r²SCAN run on La5Ge6 (Cmmm) finished: density = 6.52 g/cm³, energy above competing phases = 33 meV/atom, cohesive energy = 4.78 eV/atom, states at Fermi level = 0.59 per eV per atom
r²SCAN run on Zn2Pd5Mn (I4/mmm), (100) surface plane finished: surface energy = 1.56 J/m²
r²SCAN run on Pr5Co19B6 (P6/mmm) (remark: 4f moments left out; the magnetic order is undecided) finished: magnetic moment = 0.63 μB per atom; vs experimental value: saturation moment per atom = 0.79 μB (saturation magnetization)
HSE run on K2ZnCr4O14·2H2O (P-1) finished: theoretical band gap = 4.09 eV
r²SCAN run on UV2O6 (P-31m) finished: volume = 11.5 Å³ per atom
r²SCAN run on AlCu2BSe4 (I-4) finished: density = 5.20 g/cm³, energy above competing phases = 35 meV/atom, cohesive energy = 3.92 eV/atom
r2SCAN+rVV10 run on Ge3TeSe2 (P3m1) finished: magnetic moment = 0.00 μB per atom
r2SCAN+U run on Mn2CuO6 (Pnnm) finished: shear modulus = 90 GPa, Young's modulus = 234 GPa